First-principles data

| compound | space group | method | V/N [Å3/atom] | experiment |
|---|---|---|---|---|
| moschelite (mercurous iodide) | - | r2SCAN+rVV10 | 35.1 | volume 34.92 Å³/atom (150 K, diffraction) |
| monoclinic ZrRhP | P2<sub>1</sub>/m | r2SCAN | 15.3 | - |
| rhombohedral CaZnPBr | R-3m | r2SCAN+rVV10 | 23.4 | - |
| tetragonal SrAu<sub>2</sub>In<sub>2</sub> | P4/nmm | r2SCAN | 25.0 | SrAu2In2 (Pnma): volume 24.10 Å³/atom (273 K, diffraction) |
| rhombohedral BaNi<sub>2</sub>In | R-3m | r2SCAN | 23.3 | - |
| tetragonal LaMnRuAs<sub>2</sub> | I-4m2 | r2SCAN | 19.4 | - |
| tetragonal Rb<sub>2</sub>TlTaS<sub>4</sub> | I-4 | r2SCAN+rVV10 | 33.3 | - |
| trigonal Tm<sub>2</sub>O<sub>2</sub>S (thulium oxysulfide) | P-3m1 | r2SCAN | 15.5 | volume 15.90 Å³/atom (diffraction) |